Computed values

## Ta2GeTe [Imm2], -1.5% biaxial strain in the (010) plane
CHGNet 0.3.0 (machine-learned potential) results
remark: doubtful: it relaxed to a cell whose proportions differ from the given one's by over 8%
volume: 20.5 Å³ per atom

## SrHF [F-43m]
AM05 results
volume: 16.2 Å³ per atom

## InAlN2 [P3m1]
MACE-MPA-0 (machine-learned potential) results
volume: 13.2 Å³ per atom

## γ-Ca2SiO4 [Pnma], -3% biaxial strain in the (001) plane
PBEsol results
volume: 13.1 Å³ per atom
expt.: unstrained Ca2SiO4 (Pnma): volume 13.81 Å³/atom (diffraction)

## RhCo [R-3m]
PBE results
volume: 12.8 Å³ per atom

## anatase (titanium dioxide)
LDA results
volume: 11.0 Å³ per atom
expt.: volume 11.36 Å³/atom (diffraction)

## CsKPtF6 [F-43m]
PBE results
volume: 20.4 Å³ per atom

## SnSi3Ge4 [P3m1]
GFN1-xTB (tight binding) results
volume: 24.3 Å³ per atom

## Ga4AsP3 [P-43m], -1.2% uniaxial strain along [110]
PET-MAD-S 1.6 (machine-learned potential) results
volume: 20.7 Å³ per atom

## CdMg3Te4 [Amm2]
PBEsol results
volume: 35.2 Å³ per atom

## Cd3SSeTe [P3m1], -2% biaxial strain in the (11-20) plane
Stillinger-Weber (force field) results
volume: 27.9 Å³ per atom

## Zn2STe [P3m1]
PBEsol results
volume: 23.4 Å³ per atom

## TiWAs2 [Imm2], +1% biaxial strain in the (010) plane
rSCAN results
volume: 16.5 Å³ per atom

## Co2Ag2AlAs [P3m1]
PBE results
volume: 15.4 Å³ per atom

## InGaSeTe [Fmmm]
MACE-MPA-0 (machine-learned potential) results
volume: 29.6 Å³ per atom

## AlN [Fm-3m], +1% biaxial strain in the (111) plane
MACE-MPA-0 (machine-learned potential) results
volume: 8.4 Å³ per atom
expt.: unstrained AlN (P63mc): volume 10.43 Å³/atom (diffraction)